DFT results

r2SCAN meta-GGA run on tetragonal Cs₂PbSnBr₆ (P4/mmm, tetragonal), P4/mmm atomic arrangement with 67% mixed pairs finished: average volume per atom = 40.8 Å³ per atom
DFT (PBE) run on orthorhombic MnFe₃Co₂Ni₂ (Fmmm, orthorhombic), -1% (001) biaxial strain finished: average volume per atom = 11.6 Å³ per atom
DFT-LDA run on LiSn2As2 (R-3m) finished: average volume per atom = 22.5 Å³ per atom
DFT (PBEsol) run on CaAuBi (F-43m) finished: average volume per atom = 26.8 Å³ per atom [experiment: volume = 26.80 Å³/atom (diffraction)]
Stillinger-Weber (force field) run on monoclinic Cd₅Zn₅S₂Te₈ (Cm, monoclinic), +1% (100) biaxial strain finished: average volume per atom = 29.5 Å³ per atom
DFT (PBE) run on tetragonal Nb₂FeC₂ (P4/mbm, tetragonal) finished: average volume per atom = 10.9 Å³ per atom
PBE+D3(BJ) run on Hg2PI (P3m1) finished: average volume per atom = 31.8 Å³ per atom
r2SCAN meta-GGA run on trigonal Ir₂Ni (P3̄m1, trigonal) finished: average volume per atom = 13.2 Å³ per atom
PET-MAD-S 1.6 (machine-learned potential) run on AlCu (R-3m), +2.4% biaxial strain in the (10-10) plane finished: average volume per atom = 13.7 Å³ per atom [experiment: unstrained AlCu (C2/m): volume = 14.03 Å³/atom (diffraction)]
PET-MAD-S 1.6 (machine-learned potential) run on tetragonal SrVN₂ (P4/nmm, tetragonal), at p = 20 GPa finished: average volume per atom = 12.2 Å³ per atom
DFT (PBEsol) run on MgCd2ZnO4 (Amm2), -2.4% biaxial strain in the (001) plane finished: average volume per atom = 13.7 Å³ per atom
PBE+D3(BJ) run on wurtzite cadmium(II) oxide finished: average volume per atom = 16.4 Å³ per atom [experiment: CdO (Fm-3m): volume = 12.94 Å³/atom (diffraction)]
DFT (PBEsol) run on A15 Ti3Ir (Pm-3n), -3% biaxial strain in the (111) plane finished: average volume per atom = 14.9 Å³ per atom [experiment: unstrained Ti3Ir (Pm-3n): volume = 15.64 Å³/atom (diffraction)]
r2SCAN meta-GGA run on tetragonal YTaO₄ (yttrium orthotantalate) (I4̄m2, tetragonal), +1.6% (001) biaxial strain finished: average volume per atom = 14.9 Å³ per atom [experiment: unstrained YTaO4 (P2/c): volume = 12.25 Å³/atom (diffraction)]
DFT (PBE) run on TiSi2O6 (C2) finished: average volume per atom = 15.4 Å³ per atom
DFT (PBE) run on cubic K₂MgGeO₄ (F4̄3m, cubic) finished: average volume per atom = 18.7 Å³ per atom
DFT (PBEsol) run on LaBiAl2O6 (P42/mcm) finished: average volume per atom = 10.7 Å³ per atom
DFT (PBE) run on W2MnFe (P4/mmm) finished: average volume per atom = 13.6 Å³ per atom
PET-OMat-S (machine-learned potential) run on FeMg3S8 (R-3), -3% biaxial strain in the (11-20) plane finished: average volume per atom = 16.8 Å³ per atom
DFT (PBEsol) run on hcp ruthenium metal, at p = 4 GPa finished: average volume per atom = 13.2 Å³ per atom [experiment: Ru (P63/mmc) at ambient pressure: volume = 13.57 Å³/atom (diffraction)]
DFT (PBE) run on C15 HfW₂ (Fd3̄m, cubic), +3% [111] uniaxial strain finished: average volume per atom = 18.7 Å³ per atom [experiment: unstrained HfW2 (Fd-3m): volume = 18.08 Å³/atom (diffraction)]
PET-OMat-S (machine-learned potential) run on Co3Pt2Pd3 (P4mm) finished: average volume per atom = 13.9 Å³ per atom
PET-OMat-S (machine-learned potential) run on monoclinic Nb₂O₄Se (C2/m, monoclinic), at p = 6 GPa finished: average volume per atom = 20.9 Å³ per atom
DFT (PBE) run on tetragonal MnSe (manganese(II) selenide) (I4̄m2, tetragonal), -3.6% (110) biaxial strain finished: average volume per atom = 23.9 Å³ per atom [experiment: unstrained MnSe (P63mc): volume = 24.70 Å³/atom (diffraction)]
DFT (PBE) run on elpasolite Cs₂KGaF₆ finished: average volume per atom = 19.3 Å³ per atom
CHGNet 0.3.0 (machine-learned potential) run on B2 TiPt, at p = 6 GPa finished: average volume per atom = 15.4 Å³ per atom [experiment: TiPt (Pm-3m) at ambient pressure: volume = 16.26 Å³/atom (diffraction)]
DFT-LDA run on rhombohedral Pb₃Ge₂S₅ (R3̄m, rhombohedral) finished: average volume per atom = 22.0 Å³ per atom
revPBE run on RuAg (P-6m2) finished: average volume per atom = 16.1 Å³ per atom
MACE-MPA-0 (machine-learned potential) run on trigonal Sc₃YIn₂Ga₃Sb₉ (P31m, trigonal) finished: average volume per atom = 26.5 Å³ per atom
r2SCAN meta-GGA run on orthorhombic Ni₃Cu₃Sn₂ (Pmm2, orthorhombic) finished: average volume per atom = 13.2 Å³ per atom
DFT (PBE) run on rhombohedral PbCdSeTe (R3m, rhombohedral), at p = 4 GPa finished: average volume per atom = 27.2 Å³ per atom
DFT (PBE) run on rhombohedral HfWC₂ (R3̄m, rhombohedral) finished: average volume per atom = 11.3 Å³ per atom